Simulation summary

With r2SCAN meta-GGA, we obtain for Pb2OF2 (space group P-4m2) a magnetic moment per atom of 0.00 μ_B/atom.
With Boltzmann equation in PET-MAD, on a structure that the potential relaxed and DFT didn't, we obtain for HfLiNSe (space group R-3m) (temperature: 300) an off-diagonal share of the lattice thermal conductivity at 300 K in an MLIP-based BTE calculation of 2 %, a 4-phonon scattering normalised by total scattering for heat-transporting modes at 300 K (phonon Boltzmann equation, MLFF) of 7 % and a mean free path above which phonons carry half of the heat at 300 K (Boltzmann transport, machine-learned potential) of 27.2 nm.
Calculations on Co2LiP2 (space group I4/mmm) with GGA-PBEsol yield a mass density of 5.11 g/cc and a DOS at EF of 0.62 per eV per atom.
Calculations on Hf2SrRaO6 (space group Cmmm) with G0W0@r2SCAN yield a smallest direct energy gap from single-shot GW with r²SCAN orbitals and eigenvalues of 6.00 eV and a difference between the direct and fundamental band gaps (G0W0 from r2SCAN) of 0.03 eV.
With r2SCAN meta-GGA, we obtain for Zr2PoO6 (space group P-31m) a cell volume per atom of 13.6 A^3/atom.
Calculations on KAsF6 (space group R-3) with r2SCAN+rVV10 yield a minimum optical phonon frequency at q = 0 of 82 cm-1 and a maximum zone-center phonon frequency with LO-TO splitting of 738 cm-1.
With r2SCAN meta-GGA, we obtain for CuZn3RhO5 (space group P3m1) an E_form of -1.28 eV/atom.
When Bi2Se3 (tetradymite, R-3m) is measured, the band gap is 0.27 eV (298 K). With r2SCAN meta-GGA, we obtain for Bi2Se3 (space group R-3c) a calculated minimum direct band gap of 1.17 eV and a calculated SOC-corrected band gap of 0.40 eV.
With linear response in PBEsol, we obtain for L21 InHfAu2 an electron-phonon coupling constant λ of 0.45.
Calculations on ZnScGaO4 (space group R3m) with r2SCAN+rVV10 yield a calculated band-gap energy of 2.91 eV.
Calculations on In5RhLa (space group P4/mmm) with r2SCAN meta-GGA yield a mass density of 8.01 g/cc, an E_coh per atom of 3.63 eV/atom and a DOS at EF of 0.33 per eV per atom.
Calculations on BiTl2SbS4 (space group Pm) with r2SCAN meta-GGA yield a cell volume per atom of 27.1 A^3/atom.
Calculations on OsW4 (space group I4/m) with r2SCAN meta-GGA yield an E_form of 0.13 eV/atom.
With r2SCAN meta-GGA, we obtain for Ga2Be2O5 (space group C222_1) a mass density of 5.05 g/cc, a decomposition energy ΔEd (compound minus competing phases) of 150 meV/atom and an E_coh per atom of 5.39 eV/atom.
With r2SCAN+D4, we obtain for Hg3MoO6 (space group R3m) a cell volume per atom of 16.1 A^3/atom.
With r2SCAN+rVV10, we obtain for Mo4S8I (space group P2/m) a mass density of 4.63 g/cc, a decomposition energy ΔEd (compound minus competing phases) of 28 meV/atom, an E_coh per atom of 4.74 eV/atom and a DOS at EF of 0.13 per eV per atom.
In the lab, CoCuO2 (R-3m) shows a volume of 10.05 Å³/atom (diffraction). With r2SCAN meta-GGA, we obtain for delafossite CoCuO2 (space group R-3m) a cell volume per atom of 9.8 A^3/atom.
Experiment gives HgBi2S4 (C2/m) a band gap of 1.41 eV (powder, diffuse reflectance). With r2SCAN+D4, we obtain for HgBi2S4 (space group Fd-3m) a calculated band-gap energy of 0.22 eV.
With r2SCAN meta-GGA, we obtain for Pd4YLu5 (space group P4/mmm) a maximum phonon frequency ω_max at the Gamma point (no NAC) of 139 cm-1, a lowest optical phonon frequency of 31 cm-1 and a frequency of Y vibrating in phase with its periodic images of 77 cm-1.
Experimentally, NbNa3O4 (C2/m) has a volume of 12.16 Å³/atom (20 K, diffraction). Calculations on NbNa3O4 (space group I-43m) with r2SCAN meta-GGA yield a cell volume per atom of 13.2 A^3/atom.
Calculations on MgPbAgF5 (space group P-1) with r2SCAN, of the electrons alone, at long wavelengths yield an index of refraction (n) of 1.753 and a Δn of 0.046.
With r2SCAN+rVV10, we obtain for Hg3SbF6 (space group P-31m) a calculated band-gap energy of 0.00 eV.
With r2SCAN meta-GGA, we obtain for Na3AuO (space group Pm-3m) an E_form of -0.92 eV/atom.
With r2SCAN+rVV10, we obtain for HgLiKS2 (space group P3m1) a mass density of 4.48 g/cc and an E_coh per atom of 2.90 eV/atom.
Calculations on IrKAs (space group P4/nmm) with isotropic Eliashberg theory in PBEsol yield an isotropic Eliashberg Tc of 0.4 K.
Calculations on LiRbTe (space group P4/nmm) with DD-r2SCANH with spin-orbit coupling yield a bandgap difference (lowest direct − fundamental, DD-r2SCANH) of 0.04 eV.
Calculations on Ga5CoSc (space group P4/mmm) with GGA-PBEsol yield a minimum eigenvalue of the electron-phonon resistivity tensor ρe-ph at 300 K of 11.76 uOhm cm, a ρ_max/ρ_min over crystal directions of 1.83, a Ziman resistivity ρe-ph at T = 77 K of 1.98 uOhm cm, a relative temperature coefficient of the electron-phonon resistivity, d(ln ρ)/dT, at 300 K of 0.37 % per K, a Drude scattering time τ at 300 K of 15.5 fs and a Drude plasma frequency ωp from PBEsol of 4.77 eV.
With r2SCAN meta-GGA, we obtain for CoZrC2 (space group Amm2) a modulus of rigidity of 113 GPa and a Young's modulus of 293 GPa.
With r2SCAN+D4, we obtain for 3R-WSe2 a magnetic moment per atom of 0.00 μ_B/atom.
Calculations on TlBiS2 (space group P63/mmc) with r2SCAN meta-GGA yield an optical permittivity ε_opt of 12.22, a minimum optical phonon frequency at q = 0 of 28 cm-1, a maximum zone-center phonon frequency with LO-TO splitting of 248 cm-1 and a mean infrared-active phonon frequency of 63 cm-1.
Calculations on α-CrO2H (space group R3m) with r2SCAN+rVV10 yield a largest principal effective mass of holes of 4.11 m0, an energy separation to the next band at the valence band maximum of 0.17 eV, a minimum energy separation to the next conduction band for states near the CBM of 0.02 eV and a minimum splitting between the top two valence bands near the VBM of 0.09 eV.
With PBEsol, quasi-harmonic to first order, we obtain for NiSi2P3 (space group Cc) an αL (directional mean, 300 K, PBEsol) of 3.0 10⁻⁶/K, an average αL (PBEsol, 300–1000 K) of 4.3 10⁻⁶/K, a GGA-PBEsol mean Grüneisen coefficient at 300 K of 0.49 and a (∂P/∂T)_V at 300 K from PBEsol of 0.99 MPa/K.